First-principles data

With MACE-MPA-0 (machine-learned potential), we obtain for B2 ScRu [Pm-3m] (-1.2% uniaxial strain parallel to [001]) (remark: without LO-TO splitting) a highest Γ-point phonon frequency of 169 cm⁻¹.
With MACE-MPA-0 (machine-learned potential), we obtain for orthorhombic intermetallic Fe<sub>4</sub>Ni [Fmmm] (remark: without LO-TO splitting) a highest Γ-point phonon frequency of 265 cm⁻¹.
With PBE, we obtain for Ge3C [P63mc] (remark: without LO-TO splitting) a highest Γ-point phonon frequency of 619 cm⁻¹.
Calculations on monoclinic intermetallic W<sub>3</sub>Ag [P2/m] with PBE (remark: without LO-TO splitting) yield a highest Γ-point phonon frequency of 201 cm⁻¹.
With PBE, we obtain for orthorhombic SnGeO<sub>4</sub> [Pnc2] (remark: without LO-TO splitting) a highest Γ-point phonon frequency of 717 cm⁻¹.
With PBE, we obtain for hexagonal intermetallic SrAu<sub>2</sub> [P6/mmm] ((0001) plane strained biaxially by -1.5%, remaining dimensions unchanged) (remark: without LO-TO splitting) a highest Γ-point phonon frequency of 128 cm⁻¹.
Calculations on WMo3S5Se3 [Pm] (+2.25% shear strain between [010] and [001]) with PBE+D3(BJ) (remark: without LO-TO splitting) yield a highest Γ-point phonon frequency of 448 cm⁻¹.
With SevenNet-0 (machine-learned potential), we obtain for monoclinic GeSn<sub>2</sub>N<sub>4</sub> [Pm] (remark: without LO-TO splitting) a highest Γ-point phonon frequency of 763 cm⁻¹.
With MACE-MPA-0 (machine-learned potential), we obtain for tetragonal caesium superoxide (under 2 GPa) (remark: without LO-TO splitting) a highest Γ-point phonon frequency of 1194 cm⁻¹. Experimentally, CsO2 (I4/mmm) at ambient pressure has a highest zone-centre phonon of 1134 cm⁻¹ (powder, 295 K, Raman).
With SevenNet-0 (machine-learned potential), we obtain for hexagonal intermetallic AuNiIn [P6<sub>3</sub>/mmc] (remark: without LO-TO splitting) a highest Γ-point phonon frequency of 148 cm⁻¹.
With rev-vdW-DF2, we obtain for BN [P-6m2] (+0.75% shear strain between [1-100] and [0001]) (remark: doubtful: differences from other cells or methods may come from unequal k-meshes, smearings or other settings; without LO-TO splitting) a highest Γ-point phonon frequency of 1345 cm⁻¹. As measured, unstrained BN (hexagonal, AA' stacking, P63/mmc) has a highest zone-centre phonon of 1367 cm⁻¹ (infrared spectroscopy).
With PW91, we obtain for a 2D sheet of nickel(IV) oxide (isotropic in-plane strain of +3%) (remark: without LO-TO splitting) a highest Γ-point phonon frequency of 609 cm⁻¹.